Computed values

wurtzite CdS in P63mc, +4.5% shear strain between [0001] and [1-100] by Stillinger-Weber (force field) (remark: without LO-TO splitting) -> highest phonon wavenumber at q = 0 (without LO–TO splitting) 386 cm^-1; vs experiment: CdS (F-43m): highest zone-centre phonon 246 cm⁻¹ (film, 4.1 nm, 100 K, in situ resonant Raman)
GeSb in F$\bar{4}$3m by r²SCAN -> DOS(E$_F$) 1.098 states/eV per atom, mean Fermi velocity ⟨v$_F$⟩ 4.509 10⁵ m/s
BiVSe4 in P-6m2 by PBE+D3(BJ) -> length of lattice vector a 3.515 Å, cell parameter along the c axis 12.93 Å, density ρ 6.913 g/cm3, nearest-neighbor distance averaged over all atoms 2.710 Å
Sr$_2$HfTiO$_6$ in Amm2 by SevenNet-l3i5 (machine-learned potential) -> bulk modulus B 136 GPa
RuFe in Pm$\bar{3}$m by vdW-DF-cx -> D(E) averaged from about 0.2 eV below to about 0.2 eV above E$_F$ 1.345 states/eV per atom, mean Fermi velocity ⟨v$_F$⟩ 3.865 10⁵ m/s, near-E$_F$ spin polarization -17.44 %, highest spin magnetic moment among all atomic sites 2.493 μB
Pb$_2$BiTaO$_6$ in P4/mmm by GGA-PBE -> D(E) averaged from about 0.2 eV below to about 0.2 eV above E$_F$ 0.174 states/eV per atom
B$_2$NP in R3m, +2.4% [0001] uniaxial strain by GGA-PBEsol -> E$_{strain}$ 8.665 meV atom⁻¹, uniaxial tensile stress (negative in compression) 13.22 GPa
TaVSe$_5$ in I4mm, under 4 GPa by r²SCAN -> D(E) averaged from about 0.2 eV below to about 0.2 eV above E$_F$ 0.571 states/eV per atom
ZrTi$_3$O$_8$ in C222 by GW (G0W0@PBE) -> calculated bandgap energy 3.68 eV
Rb$_2$Na$_4$Fe$_2$O$_5$ in P4$_2$/mnm by PBE+U -> magnetic moment 0.00 μB per atom
In$_2$AlAs$_3$ in I$\bar{4}$m2 by PET-OMat-S (machine-learned potential) -> lowest q = 0 optical phonon frequency ν$_{opt}$ (minus sign if imaginary) 52.52 cm^-1
NiCd4 in Im-3m by GGA-PBEsol (remark: without LO-TO splitting) -> highest phonon wavenumber at q = 0 (without LO–TO splitting) 242 cm^-1
ZnNiO$_2$ in R$\bar{3}$m by LDA -> magnetic moment 0.50 μB per atom
Na$_4$Rh$_2$HgSi in R3m by GGA-PBE -> D(E) averaged from about 0.2 eV below to about 0.2 eV above E$_F$ 0.414 states/eV per atom
CrNbO$_4$ in I4$_1$md by GGA-PBE -> highest spin magnetic moment among all atomic sites 2.741 μB
CoNi$_3$Ge$_4$ in R3 by BLYP -> E$_{form}$ 0.02 eV atom⁻¹